Benchmark for elpasolite K2NaScF6 (Fm-3m)

Lattice constant a
- calculated, PBEsol: 8.461 Å
- expt.: 8.472 Å (cubic Fm3m elpasolite, X-ray diffraction)
- expt.: 8.474 Å (298 K, powder X-ray diffraction)

Volume
- calculated, r2SCAN+rVV10: 14.72 Å³/atom
- calculated, r2SCAN: 15.01 Å³/atom
- calculated, HSE06+D3: 14.78 Å³/atom
- calculated, optB88-vdW: 15.03 Å³/atom
- calculated, r2SCAN0: 14.83 Å³/atom
- calculated, PBE: 15.95 Å³/atom
- calculated, PBEsol: 15.14 Å³/atom
- calculated, HSE06: 15.45 Å³/atom
- calculated, CHGNet 0.3.0 (machine-learned potential): 15.93 Å³/atom
- expt.: 15.20 Å³/atom (diffraction)